DFT results

1. BaZn2P2 in #164: DFT (r2SCAN) average volume per atom 22.1 A^3/atom; vs experiment: BaZn2P2 (I4/mmm): volume 21.37 Å³/atom (diffraction)
2. Li2MgNb4Ru4Ge4 in #111: hybrid DFT (HSE06) average volume per atom 14.9 A^3/atom
3. Mg8Ti3TaCO7N4 in #186: DFT (r2SCAN) average volume per atom 9.5 A^3/atom
4. PbSnS3 in Pnma: r2SCAN+rVV10 average volume per atom 23.5 A^3/atom